formula & symmetry & lab value & theory & bulk elastic modulus [GPa] \\
\hline
Hf5Si3 & I4/mcm & - & r²SCAN & 145 \\
V2C & P-3m1 & - & GGA-PBEsol & 235 \\
SrV2As2O8 & P4bm & - & r²SCAN+U & 41 \\
HgGeSe & P21/m & - & r²SCAN+rVV10 & 29 \\
CoMn5V4 & C2/m & - & r²SCAN & 112 \\
Pt5Mn & Cmmm & - & r²SCAN & 239 \\
La7Ni16 & I-42m & - & r²SCAN & 106 \\
Zr3In2C2Bi2 & R-3m & - & r²SCAN & 60 \\
Mo3CsSe3 & P63/m & - & r²SCAN+rVV10 & 37 \\
Ga2Mg29Te32 & P-42m & - & r²SCAN+rVV10 & 36 \\
BiBa2O & I4/mcm & - & r²SCAN+rVV10 & 32 \\
NbSeF9 & R3 & - & r²SCAN+rVV10 & 15 \\
NbS2I2 & C2/m & - & r²SCAN & 14 \\
Au2PtBa2 & Cmcm & - & r²SCAN & 45 \\
GeB2O4 & Pna21 & - & r²SCAN & 108 \\
NiBaF6 & R-3m & - & r²SCAN+U & 59 \\
SnGeO4 & I41md & - & r²SCAN & 218 \\
Ti2Os4SnSi & P4/mmm & - & r²SCAN & 274 \\
Sc2CuIn & Fm-3m & - & r²SCAN & 84 \\
SnPdLi2 & F-43m & - & r²SCAN+rVV10 & 75 \\
LiBiO4H2 & P21/c & - & r²SCAN+D4 & 83 \\
MoKO3 & Cmmm & - & r²SCAN & 107 \\
YOI & P4/nmm & - & r²SCAN & 27 \\
Ni3Co2P3 & I4/mmm & - & r²SCAN & 192 \\
brannerite-type V2ZnO6 & - & bulk modulus = 129 GPa (monoclinic ambient phase, 300 K, high-pressure synchrotron powder XRD) & r²SCAN & 60 \\
Re5WNb2N12 & P321 & - & r²SCAN & 252 \\
Cd2Li3SbO6 & C2/m & - & r²SCAN & 90 \\
LuMnB2 & Pnma & - & r²SCAN & 135 \\
Cd3SiAs2S2 & P-4m2 & - & r²SCAN & 62 \\
ZnCuLiSiS4 & Pc & - & r²SCAN & 65 \\
V3O & C2/m & - & r²SCAN & 168 \\
Mo4Ti12N15 & Fmm2 & - & r²SCAN & 306 \\